[DFT (LDA)] ordered Sb₂Se₀.₅Te₂.₅ (R3̄m), under biaxial strain of -1.5% in the (001) plane: volume = 30 Å³/atom
[DFT-r2SCAN] tantalum(V) oxide (Ta₂O₅) (Pmmn): volume = 14 Å³/atom; vs lab value: Ta2O5 (Pmmm): volume 12.73 Å³/atom (diffraction)
[EAM (force field)] B2 NiAl (Pm-3m), -1.5% biaxial strain in the (001) plane: volume = 11 Å³/atom; vs lab value: unstrained NiAl (Pm-3m): volume 11.96 Å³/atom (diffraction)
[PBE+D3] dicopper tin trisulfide (Cu₂SnS₃) (Cc): volume = 20 Å³/atom; vs lab value: volume 20.11 Å³/atom (diffraction)
[DFT-PBEsol] ordered Ta₀.₂Nb₀.₈N (Cm), under biaxial strain of -1.5% in the (001) plane: volume = 10 Å³/atom
[DFT-PBEsol] B₂NSb (R3m): volume = 12 Å³/atom
[optB88-vdW] CuCdZn₂O₄ (Pm): volume = 13 Å³/atom
[r2SCAN+D3(BJ)] TiSn₂S₃Se₃ (P3m1), under biaxial strain of -1.6% in the (0001) plane: volume = 23 Å³/atom
[DFT-PBEsol] MgHgZnTe₃ (Imm2), ε_[010] = -2%, uniaxial: volume = 32 Å³/atom
[PET-OMat-S (machine-learned potential)] ordered Hf₀.₅Zr₀.₅N (P6̄m2): volume = 12 Å³/atom
[PET-OMAD-S (machine-learned potential)] ordered Hf₀.₆Ti₀.₄N (R3̄m), ε_[0001] = +1%, uniaxial: volume = 11 Å³/atom
[PET-OMAD-S (machine-learned potential)] Zr3MoN4 (P-6m2): volume = 11 Å³/atom
[Tersoff (force field)] ordered Ge₀.₂Si₀.₈ (R3m), under biaxial strain of -1% in the (101̄0) plane: volume = 20 Å³/atom
[DFT-PBEsol] Ir₂RuCuAl₈ (Cmmm): volume = 17 Å³/atom
[PET-OMat-S (machine-learned potential)] TiC (P63/mmc): volume = 12 Å³/atom; vs lab value: TiC (Fm-3m): volume 10.13 Å³/atom (diffraction)
[DFT-PBEsol] hcp zinc (P6₃/mmc): volume = 14 Å³/atom; vs lab value: volume 15.21 Å³/atom (diffraction)